First-principles data

Tc₃Ge₃As₄ (#166) by r2SCAN+rVV10 => ΔE_f -0.18 eV per atom
SiB₂O₅ (#34), non-spin-polarized by DFT-PBE => ΔE_f -2.50 eV per atom
Zr₅Pb₃B (#193) by DFT-r2SCAN => D_calc 9.44 g/cm^3, formation energy with respect to competing phases -51 meV atom⁻¹, cohesive energy 5.33 eV per atom, total density of states (TDOS) at E_F 0.46 per eV per atom
GaMoO₃ (#148) by DFT-r2SCAN => largest atomic magnetic moment 1.21 μB, magnetization 0.00 T, ferromagnetic stabilization energy relative to the lowest competing magnetic order -146 meV per magnetic atom
ZrCoSi (#62), non-spin-polarized by DFT-r2SCAN => theoretical E_g 0.00 eV
β-Mn₂V₂O₇ (#12) by DFT-HSE06 => largest atomic magnetic moment 4.19 μB, magnetization 0.00 T, ferromagnetic stabilization energy relative to the lowest competing magnetic order -4 meV per magnetic atom [measured: Mn2V2O7 (alpha, triclinic, P-1): ordered moment = 5.19 μB (single crystal, for Mn, 4 K, single-crystal neutron diffraction refinement)]
K₂MnIrO₆ (#146) by DFT-r2SCAN => D_calc 5.01 g/cm^3, cohesive energy 4.41 eV per atom
Na₂TiTeO₆ (#146) by DFT-HSE06 => net magnetization 0.00 Bohr magnetons per atom
Ra2PbO4 (Pnma) by DFT-r2SCAN => net magnetization 0.00 Bohr magnetons per atom
GdRu₃B₂ (#191) by DFT-r2SCAN => net magnetization 1.08 Bohr magnetons per atom
monoclinic ferroelectric Sn₂P₂S₆ by DFT-HSE06 => theoretical lowest direct bandgap 2.73 eV
C40 WAl₂ by DFT-PBE => net magnetization 0.00 Bohr magnetons per atom
Ba₂CoO₄ (#12) by r2SCAN+U => mean atomic volume 17.1 Å³/atom [measured: Ba2CoO4 (P21/c): volume = 16.64 Å³/atom (293 K, diffraction)]
Li₂BaGeSe₄ (#121) by a fit to the RPA's screening (on r2SCAN's bands) => range-separation parameter 1.18 Å⁻¹
Ba₃Au₂O₆ (#12), non-spin-polarized by r2SCAN+rVV10 => mean atomic volume 17.5 Å³/atom
Ba₄Bi₃F₁₇ (#148) by PBE0 => net magnetization 0.00 Bohr magnetons per atom
ordered NbI₁.₅Br₂.₅ (#8) by r2SCAN+rVV10 => ΔE_f -0.86 eV per atom
Mn₃AlN (#221) by DFT-r2SCAN => theoretical E_g 0.00 eV [measured: band gap = 0 eV (a metal, no gap)]
Ti₂WAl (#225), compare: structure by LDA against the same structure => E − E_ref (LDA, ref: lower-energy structure in the trial report) 37 meV atom⁻¹
pyrite-type FeSe₂ by DD-r2SCANH with spin-orbit coupling => energy by which the lowest direct gap exceeds the band gap with the DD-r2SCANH functional 0.00 eV
K₃LuI₆ (#5) by DFT-HSE06 => theoretical E_g 4.77 eV
AgSbS2 (P2/c) by r2SCAN+rVV10 => D_calc 4.99 g/cm^3, formation energy with respect to competing phases 90 meV atom⁻¹, cohesive energy 3.20 eV per atom [measured: AgSbS2 (miargyrite, C2/c): density = 5.25 g/cm³]
V₂SiO₄ (#227), transition: Néel by r2SCAN+U fit to orders => θ_CW (fit to energies of magnetic configurations) -2054 K
Bi₂Ir₃AsS₃ (#5) by r2SCAN+D4 => ΔE_f -0.28 eV per atom